Computed values

Al2InAs3 [P3m1, #156], (0001)-plane biaxial strain: -3% by MACE-MPA-0 (machine-learned potential) -> volume 24.2 Å³ per atom
CdSn3O4 [P4mm, #99], constrained to the Sn3MgO4 lattice by optB88-vdW+U -> theoretical smallest direct gap 1.177 eV
VCrO4 [Cmmm, #65], input structure in space group P2/m by MACE-MPA-0 (machine-learned potential) -> volume 10.2 Å³ per atom [measured: VCrO4 (Cmcm): volume 11.38 Å³/atom (diffraction)]
YLaBr3Cl3 [P-6, #174] by DFT-PBE -> volume 28.1 Å³ per atom